DFT results

Bi-IV (space group Cmce) / PET-OMat-S (machine-learned potential) / atomic volume: 32.4 Å^3/atom; vs experimental value: Bi (R-3m): volume = 35.39 Å³/atom (diffraction)
intermetallic PdCuSnBi (space group P3m1, trigonal), on the lattice of AuCuSnBi / r²SCAN / DOS within ~0.2 eV of E$_{F}$: 0.403 states/eV per atom
intermetallic Ta$_{2}$Ru$_{2}$PtCo$_{3}$ (space group C2/m, monoclinic) / GGA-PBE / DOS within ~0.2 eV of E$_{F}$: 0.948 states/eV per atom
Na$_{2}$PdC$_{2}$ (sodium palladium carbide) (space group P-3m1, trigonal), at 2.5 GPa / r²SCAN (remark: doubtful) / harmonic average of the effective mass of holes over crystal directions: 1.699 m_0
hcp Au (space group P63/mmc) / GGA-PBEsol / D$_{calc}$: 19.24 g/cc / a-axis length: 2.859 angstrom / unit-cell parameter c: 4.802 angstrom; vs experimental value: a = 2.9, c = 4.88 Å (diffraction); Au (Fm-3m): density = 19.3 g/cm³ (pure)
PbGeCTe, sheet / GGA-PBEsol (remark: doubtful) / work function φ: 3.31 eV
SnSb (tin antimonide) (space group Pmna, orthorhombic), -2% biaxial strain in the (001) plane / GGA-PBE (remark: doubtful: the k-mesh, or the interpolation on it, may be too coarse) / DOS within ~0.2 eV of E$_{F}$: 0.557 states/eV per atom
InGaPAs (space group P3m1, trigonal), +2.25% uniaxial strain along [0001] / GGA-PBE / atomic volume: 25.5 Å^3/atom
Zr2Pt2SSe7 (space group P3m1), on the lattice of Ti2Pt2SSe7 / PBE+D3(BJ) / DOS within ~0.4 eV of E$_{F}$: 0.212 states/eV per atom
tetragonal BaTiO3 (space group P4mm), +1% biaxial strain in the (110) plane / rigid-ion Morse (force field) (remark: doubtful) / strain energy per atom: 2.736 meV atom⁻¹ / mean in-plane stress σ$_{∥}$ (positive = tensile): 3.354 GPa
wurtzite InN (space group P6$_{3}$mc, hexagonal) / PET-OMat-S (machine-learned potential) / atomic volume: 16.1 Å^3/atom; vs experimental value: volume = 15.39 Å³/atom (diffraction)
tetragonal ZrO$_{2}$, at 2.5 GPa / rigid-ion Morse (force field) (remark: doubtful: this method may have relaxed the cell to another structure than the given one; without LO-TO splitting) / highest optical phonon frequency at Γ: 723 cm⁻¹; vs experimental value: ZrO2 (tetragonal, P42/nmc) at ambient pressure: highest zone-centre phonon = 648 cm⁻¹ (powder, Raman spectroscopy)